Computed values

Compound	Symmetry	System	Functional	Remark	Result	experiment
GeK₂MgS₄	C2	-	rMS-RPBEl	doubtful: it includes the strain energy of another functional's geometry	formation energy per atom -1.03 eV atom⁻¹	-
Ge₂S₂Te	Cc	neutral S-on-Te antisite defect (S_Te), 30-atom cell	revTPSS	-	calculated largest energy gap near the Fermi level 1.636 eV; calculated E_LUMO − E_HOMO 1.636 eV	-
CHf₄N(010) slab	Cmmm	7.5 Å film	DFT-LDA	-	DOS near E_F (about ±0.2 eV) 0.847 states/eV per atom	-
Mg-Pt compound MgPt₈	I4/mmm	-	GGA-PBEsol	-	volume 15.0 A^3/atom	-
FeCo3Ge	Cmcm	(001) surface, 7.9 Å film	optB88-vdW	-	DOS near E_F (about ±0.2 eV) 0.982 states/eV per atom; degree of spin polarisation around E_F -56.45 %; highest spin moment of any atom 2.932 Bohr magnetons	-
CCrMoN(112̄0) slab	P3̄m1	4.1 Å film	r2SCAN meta-GGA	-	electron work function 4.24 eV	-
Ni3Ge2	R-3m	-	HISS	-	DOS near E_F (about ±0.2 eV) 0.395 states/eV per atom	-
half-Heusler LuPtSb	F4̄3m	-	MACE-MPA-0 (machine-learned potential)	-	volume 23.0 A^3/atom	-
Nb-Ni compound Nb₂Ni	I4/mcm	Zr-on-Nb substitution (Zr_Nb), 1 in 16	GGA-PBEsol	-	ΔE_sub -0.14 eV	-
V-Zn-Hg-Ga compound V₂ZnHg₃Ga₂	Fmmm	-	r2SCAN meta-GGA	-	formation energy per atom 0.21 eV atom⁻¹	-
trinickel aluminide(100) slab	Pmmn	4.0 Å film	HSE12s	-	electron work function 4.78 eV	-
L12-ordered Fe₃Pt	-	-	DFT-LDA	-	DOS near E_F (about ±0.4 eV) 1.336 states/eV per atom; degree of spin polarisation around E_F -31.96 %; highest spin moment of any atom 2.536 Bohr magnetons	ordered moment 2.7 μB (for Fe)
geikielite (magnesium titanate)	R3̄	Ga-on-Mg substitution (Ga_Mg), 1 in 8	MACE-MPA-0 (machine-learned potential)	-	ΔE_sub 2.27 eV	-
titanium molybdenum nickel silicide TiMoNi₄Si₉	Cm	-	OFR2	-	DOS near E_F (about ±0.4 eV) 0.398 states/eV per atom	-
La-Zn-Ga compound La₂Zn₇Ga	P4̄m2	neutral Zn vacancy defect (Vac_Zn) (site 4 of 5), 30-atom cell, from the pure elements	rev-vdW-DF2	doubtful: it includes the strain energy of another functional's geometry	E_form 1.21 eV	-
V-Mo-Cr compound V₃Mo₂Cr₄	P3̄m1	-	HSE06 hybrid DFT	-	calculated band gap 0.00 eV	-
titanium manganese telluride TiMnTe₄	P3̄m1	Sn-on-Ti substitution (Sn_Ti), 1 in 4	r²SCAN+rVV10	doubtful	net μ_spin per cell 12.03 Bohr magnetons	-
beryllium mercury sulfide BeHgS₂	Pmn2₁	-	GGA-PBEsol	-	transverse wave speed c_T in a polycrystalline solid 2.307 km s⁻¹; Debye temperature from elastic wave velocities 288.8 K	-
Mg2Au3Ag4	C2/m	neutral Ag vacancy (next to 4 Ag, 4 Au and 4 Mg), 36-atom cell, from the pure elements	PET-OMat-S (machine-learned potential)	-	E_form 0.73 eV	-
titanium rhodium aluminum carbide Ti₇RhAl₄C₄	Aem2	far pair	r2SCAN meta-GGA	-	DOS near E_F (about ±0.4 eV) 0.548 states/eV per atom; defect pairing energy (negative when pairing is favourable) 0.202 eV	-
Au-Cu-Zn compound AuCu₂Zn	I4̄m2	(100) face, 3.8 Å film	GGA-PBEsol	-	calculated band gap 0.00 eV	-
Hf2Zr2Zn2In5	Pm	-	SOGGA11	-	formation energy per atom -0.27 eV atom⁻¹	-
Co3AgCu3	R3m	(11-20) surface, 5.1 Å film	GGA-PBEsol	-	electron work function 4.47 eV	-
SSe₂TeZn₄	Amm2	-	TASK	-	calculated largest energy gap near the Fermi level 1.986 eV; calculated E_LUMO − E_HOMO 1.986 eV	-
Mo₂STe₃	P6̄m2	neutral S self-interstitial (Sᵢ), 48-atom cell, from the pure elements	DFT-LDA	doubtful: it includes the strain energy of another functional's geometry	E_form 1.24 eV	-
magnesium platinum germanide Mg₃Pt₁₂Ge	P4/mmm	neutral Pt-on-Mg antisite defect (Pt_Mg) (site 1 of 2), 32-atom cell	GGA-PBEsol	-	average outward displacement of the defect's nearest neighbors -0.002 Å; largest atomic shift in the host crystal 0.035 Å	-
Sc-Pd-Ag-Ga compound ScPd₂AgGa₂	P3̄m1	neutral Pd vacancy defect (Vac_Pd), 36-atom cell, from the pure elements	HSE06 hybrid DFT	doubtful: it includes the strain energy of another functional's geometry	E_form 2.01 eV	-
SSb₂Te₂	Pm	-	HSE06+D3	-	volume 30.7 A^3/atom	-
ScCu5Ga7	C2	neutral C interstitial, 26-atom cell, from the pure elements	vdW-DF2	doubtful: it includes the strain energy of another functional's geometry	E_form 3.21 eV	-
Sc4PS4	I4/m	neutral P vacancy, 36-atom cell, from the pure elements	GGA-PBEsol	-	E_form 2.47 eV	-
La-Ir compound LaIr	P6₃/mmc	(101̄0) face, 15.4 Å film	r²SCAN+SOC	-	DOS near E_F (about ±0.2 eV) 0.551 states/eV per atom	-
selenium	P2₁2₁2₁	neutral Se self-interstitial (Seᵢ), 32-atom cell, from the pure elements	r²SCAN-L	doubtful: it includes the strain energy of another functional's geometry	E_form 0.33 eV	-